| crystal | symmetry | case | theory | remark | result | lab value |
|---|---|---|---|---|---|---|
| NaLiPd6 | C2/m | -2% biaxial strain in the (001) plane | r2SCAN meta-GGA | - | maximum first-shell Li–neighbour separation r$_{max}$ 2.784 Å; strain component in the direction normal to (001) 2.569 % | - |
| titanium orthosilicate | #166 | at 8 GPa | DFT (PBE) | - | relative change in volume ΔV/V$_{0}$ -6.330 % | - |
| sodium chloride | - | at 1 GPa | GW (G₀W₀@PBE) | - | calculated smallest direct gap 8.278 eV | NaCl (Fm-3m) at ambient pressure: band gap = 9.0 eV |
| TlGaO$_{2}$ | #99 | - | rev-vdW-DF2 | - | formation energy from the elements -1.07 eV/atom | - |
| Ge3Si7 | I-4m2 | - | PET-OMat-S (machine-learned potential) | - | arithmetic mean of the Voigt and Reuss shear moduli 55.66 GPa; Hill-averaged Young's modulus 134.7 GPa; elastic tensor component C$_{11}$ 162.1 GPa; elastic tensor component C$_{12}$ 22.87 GPa; elastic tensor component C$_{13}$ 48.20 GPa; elastic tensor component C$_{33}$ 133.6 GPa | - |
| cadmium iodide | #137 | - | MACE-MPA-0+D3(BJ) (machine-learned potential) | - | atomic volume 39.6 Å^3/atom | CdI2 (P3m1): volume = 35.47 Å³/atom (diffraction) |
| In3GaP2As2 | Pmm2 | - | PET-OMAD-S (machine-learned potential) | without LO-TO splitting | ω$_{max}$(Γ) 325 1/cm | - |
| SrBaO$_{2}$ | #166 | at 4 GPa | DFT (PBE) | - | atomic volume 18.6 Å^3/atom | - |